Computed values

- Mo4TaNb3 (P4/mmm): rev-vdW-DF2 calculated bandgap energy 0.0 eV
- TlK2As (Amm2): rSCAN (remark: doubtful: the gap is so narrow that the bands may be crossed or inverted) calculated bandgap energy 0.1 eV
- NiCo3 (P4/mmm): EAM (force field) bulk modulus 178 GPa
- CoHoC (P42/mmc), at 5 GPa: SevenNet-l3i5 (machine-learned potential) volume 14 Å3/atom
- C9H7N5 (P-1), at 3 GPa: r²SCAN+D3(BJ) (remark: doubtful: the cell isn't fully relaxed) hole effective mass mh* harmonically averaged over directions 2.894 m₀
- D022 VPt3 (I4/mmm), spins ferromagnetic: GGA-PBEsol cell parameter a 3.839 Å, unit-cell parameter c 7.812 Å, density 18.35 g/cm³, nearest-neighbor distance averaged over all atoms 2.715 Å [lab value: VPt3 (I4/mmm): a = 3.861, c = 7.824 Å (diffraction)]
- RuFe2B3 (R32): PET-OMat-S (machine-learned potential) elastic modulus C44 180.9 GPa, VRH Poisson's ratio 0.272, longitudinal sound velocity vl (polycrystalline) 8.091 km/s, transverse elastic wave velocity in the polycrystal 4.526 km/s, Debye temperature from elastic wave velocities 725.2 K
- CsIrF6 (R-3m), +0.75% uniaxial strain along [0001]: MN15-L net magnetic moment μ 0.2 Bohr magnetons per atom
- Cr2CdGeO6 (R3), on the lattice of CdCr2SnO6: r²SCAN elastic modulus C44 78.77 GPa, largest local spin magnetic moment μ_spin 2.676 μB, VRH Poisson's ratio 0.273, longitudinal sound velocity vl (polycrystalline) 6.805 km/s, transverse elastic wave velocity in the polycrystal 3.802 km/s, Debye temperature from elastic wave velocities 566.0 K
- C16H28N2O2Zn (C2): rVV10 volume 9 Å3/atom [lab value: volume 8.84 Å³/atom (110 K, diffraction)]
- Mn2Fe3Pd3 (R-3m): r²SCAN (remark: not the ground state) volume 14 Å3/atom
- Al3Co2Ta (P4/mmm): mBEEF heat of formation -0.5 eV atom⁻¹